{"compound": "MgMoN2", "space_group": "P63/mmc", "system": "Hf substituting for Mo, 1 in 8", "method": "r2SCAN+D3(BJ)-ATM", "theoretical occupied-unoccupied gap [eV]": 0.000}
{"compound": "Mg4PdZn2 intermetallic", "space_group": "R-3m, no. 166", "system": "In at the Mg position (InMg) (7-fold site), sublattice concentration 1/16", "method": "LDA", "N(E) within ~0.4 eV of E_F [states/eV per atom]": 0.335}
{"compound": "LuAlSi", "space_group": "Cmcm", "system": "(110) surface, 14.7 Å film", "method": "N12", "remark": "doubtful: it includes the strain energy of another functional's geometry", "specific surface energy [J m-2]": 1.86}
{"compound": "tin zinc oxide (SnZnO2)", "space_group": "Pm, no. 6", "system": "(010) surface, t_film = 8.5 Å", "method": "vdW-DF2", "conduction band minimum below the vacuum level [eV]": 3.63}
{"compound": "Cs8Al8AsTe15", "space_group": "P1, no. 1", "method": "HSE06", "theoretical width of the largest electronic gap close to E_F [eV]": 1.573, "theoretical occupied-unoccupied gap [eV]": 1.431, "maximum site-projected spin moment [Bohr magnetons]": 0.416}
{"compound": "nickel silicide (Ni5Si)", "space_group": "Cmmm, no. 65", "system": "(010) surface, t_film = 10.2 Å", "method": "HSE06", "N(E) within ~0.2 eV of E_F [states/eV per atom]": 0.335, "maximum site-projected spin moment [Bohr magnetons]": 0.762}
{"compound": "AlGaTeSe4", "space_group": "I-4, no. 82", "method": "HSE06", "E_form [eV atom⁻¹]": -0.61}
{"compound": "SrScAgSeTe2", "space_group": "Cmcm, no. 63", "system": "(110) surface, t_film = 8.1 Å", "method": "r2SCAN", "specific surface energy [J m-2]": 0.51}
{"compound": "tantalum selenide (TaSe2)", "space_group": "P-6m2, no. 187", "system": "two-dimensional crystal, 3L", "method": "r2SCAN+rVV10", "remark": "doubtful: the cells may differ in a second way, such as a distortion that only some of them made, so their differences needn't come from the stated change", "workfunction [eV]": 5.62, "measured": "TaSe2 (P63/mmc): work function = 5.5 eV (film, 4 layers, in-situ ultraviolet photoemission)"}
{"compound": "Hf5NbIn2 intermetallic", "space_group": "I4/mmm, no. 139", "system": "(100) surface, t_film = 10.8 Å", "method": "PET-OMAD-S (machine-learned potential)", "specific surface energy [J m-2]": 1.50}
{"compound": "calcium cobalt arsenide (CaCo2As2)", "space_group": "I4/mmm, no. 139", "method": "PBEsol", "a [Å]": 3.962, "lattice parameter c [Å]": 10.10, "crystallographic density D_x [g/cm³]": 6.450, "average nearest-neighbor distance ⟨d_NN⟩ [Å]": 2.466, "minimum distance between any two atoms [Å]": 2.305, "measured": "c = 10.273 Å (ThCr2Si2-type collapsed tetragonal, x-ray diffraction)"}
{"compound": "SrMg2Rh2 intermetallic", "space_group": "I4/mmm, no. 139", "method": "r2SCAN", "N(E) within ~0.4 eV of E_F [states/eV per atom]": 0.479}
{"compound": "PdCu5Zn6 intermetallic", "space_group": "Cmmm, no. 65", "system": "(010) surface, t_film = 5.7 Å", "method": "r2SCAN", "workfunction [eV]": 4.45}
{"compound": "rhodium nickel phosphide (RhNiP)", "space_group": "P-62m, no. 189", "system": "(10-10) surface, t_film = 20.4 Å", "method": "r2SCAN+rVV10", "workfunction [eV]": 5.04}
{"compound": "In2HfCl2Br4", "space_group": "C2/m, no. 12", "system": "(001) surface, t_film = 17.9 Å", "method": "OFR2", "conduction band minimum below the vacuum level [eV]": 3.51}
{"compound": "Y2HfGa2 intermetallic", "space_group": "P4/mbm, no. 127", "system": "(100) surface, t_film = 10.9 Å", "method": "HSE06", "N(E) within ~0.2 eV of E_F [states/eV per atom]": 0.729}